{"formula": "Mg2HfPd3", "sg": "P4/mmm", "xc": "DFT-r2SCAN", "volume [Å³/atom]": 17}
{"formula": "Zr3Pd2In", "sg": "P4/mmm", "xc": "DFT-r2SCAN", "volume [Å³/atom]": 20}
{"formula": "Ba2PtAu6Zn", "sg": "C2/m", "xc": "DFT-r2SCAN", "volume [Å³/atom]": 24}
{"formula": "PdAsTe", "sg": "P213", "xc": "DFT-r2SCAN", "volume [Å³/atom]": 22}
{"formula": "Pb4TeSe3", "sg": "Cmmm", "xc": "r2SCAN+rVV10", "volume [Å³/atom]": 30}
{"formula": "La2TiCuAs2O2", "sg": "P-4m2", "xc": "DFT-r2SCAN", "volume [Å³/atom]": 19}
{"formula": "Mo2RuAl", "sg": "Immm", "xc": "DFT-r2SCAN", "volume [Å³/atom]": 15}
{"formula": "C10H12As2Cl4O2S2", "sg": "P21/c", "xc": "r2SCAN+rVV10", "volume [Å³/atom]": 13}
{"formula": "Sr2CuAg3", "sg": "Fmmm", "xc": "DFT-r2SCAN", "volume [Å³/atom]": 26}
{"formula": "Rb2SrNpO4", "sg": "P2/m", "xc": "r2SCAN+U", "volume [Å³/atom]": 19}
{"formula": "Er4Sb3", "sg": "I-43d", "xc": "r2SCAN+rVV10", "volume [Å³/atom]": 26}
{"formula": "NaNiUS4", "sg": "P21/m", "xc": "DFT-r2SCAN", "volume [Å³/atom]": 21}
{"formula": "RbNa2AsS4", "sg": "I-42m", "xc": "r2SCAN+rVV10", "volume [Å³/atom]": 26}
{"formula": "LaPdGa2Si", "sg": "Imm2", "xc": "DFT-r2SCAN", "volume [Å³/atom]": 19}
{"formula": "Na2(SH)Br", "sg": "P21/m", "xc": "DFT-r2SCAN", "volume [Å³/atom]": 21}
{"formula": "AlV2Te4", "sg": "Fd-3m", "xc": "r2SCAN+rVV10", "volume [Å³/atom]": 27}
{"formula": "SrCa8Pd6", "sg": "R-3", "xc": "DFT-r2SCAN", "volume [Å³/atom]": 27}
{"formula": "CuSbOS", "sg": "Pbcm", "xc": "DFT-r2SCAN", "volume [Å³/atom]": 17}
{"formula": "C7H7NO3", "sg": "P-1", "xc": "r2SCAN+rVV10", "volume [Å³/atom]": 9, "measured": "volume = 9.29 Å³/atom (150 K, diffraction)"}
{"formula": "AgPt3O6", "sg": "Cmmm", "xc": "DFT-r2SCAN", "volume [Å³/atom]": 12}
{"formula": "Ni9Ga2Sb", "sg": "P4/mmm", "xc": "DFT-r2SCAN", "volume [Å³/atom]": 12}
{"formula": "SrCa7Mn7TiO24", "sg": "R3m", "xc": "r2SCAN+U", "volume [Å³/atom]": 11}
{"formula": "MnHf3N4", "sg": "I4/mmm", "xc": "DFT-r2SCAN", "volume [Å³/atom]": 11}
{"formula": "ordered RhGe0.5Si0.5", "sg": "Pmn21", "xc": "DFT-r2SCAN", "volume [Å³/atom]": 14}